compound	space group	case	expt.	theory	atomic volume [Å³/atom]
monoclinic BiHfCa₂O₆	C2/m	-	-	SevenNet-0 (machine-learned potential)	14.2
CeAgCd2	Pm-3m	-	-	SevenNet-0 (machine-learned potential)	23.7
tetragonal Ir₄RhHf₅	P4/mmm	-	-	GGA-PBEsol	16.9
triclinic Co₂Gd₂B₃C	P1	at p = 3 GPa	-	r²SCAN	13.0
tetragonal SnBaCl₄	P4/mmm	-	-	HSE	30.2
Zr2WTi2C5	R3m	+2% uniaxial strain along [0001]	-	GGA-PBEsol	11.2
rhombohedral Ni₂TiSi₃	R3m	-	-	r²SCAN	13.6
hexagonal Ni₂Pt₂CoFe	P-6m2	-	-	EAM (force field)	11.8
orthorhombic TiSrO₃	Imma	-	TiSrO3 (Pm-3m): volume = 11.91 Å³/atom (diffraction)	GGA-PBEsol	11.8
tetragonal WCs₃O₈	I-42m	-	-	r²SCAN	19.1
orthorhombic FeMn₅	Cmmm	-	-	PET-OMat-S (machine-learned potential)	11.3
full-Heusler GaCo₂Zr	Fm-3m	(001) plane strained biaxially by +2%	-	GGA-PBEsol	13.6
PS3F	Pc	+2.4% biaxial strain in the (100) plane	-	r2SCAN+D3(BJ)	22.9
K2NiF4-type Ca₂SiO₄	-	at p = 4 GPa	Ca2SiO4 (P21/c) at ambient pressure: volume = 12.32 Å³/atom (diffraction)	rigid-ion Morse (force field)	10.8
rhombohedral GaNiSi₂O₆	R3	R3 ordered phase, 100% dissimilar pairs	-	GGA-PBEsol	8.6
rhombohedral Zn₂CdMgO₄	R3m	-	-	DFT-LDA	12.4
orthorhombic Al₄Cu₃CoTa₄	Amm2	at p = 10 GPa	-	r²SCAN	13.5
monoclinic Ge₅Se₂I₆	C2/m	-	-	r2SCAN+rVV10	31.2
hexagonal AlGa₂BN₄	P-6m2	-	-	GGA-PBEsol	9.9
hexagonal SnTi₂N	P6₃/mmc	(0001) plane strained biaxially by +1%	-	r²SCAN	14.7
ZrCuAl	Imma	-	-	r²SCAN	16.2
Ir3Si	I4/mcm	-	-	MS1	13.4
monoclinic Cu₂Cd₃Ca₂	C2/m	-	-	PET-OMat-S (machine-learned potential)	22.2
beta-acetonitrile (C₂H₃N)	-	at p = 3 GPa	C2H3N (Cmc21) at ambient pressure: volume = 10.74 Å³/atom (206 K, diffraction)	rVV10	8.2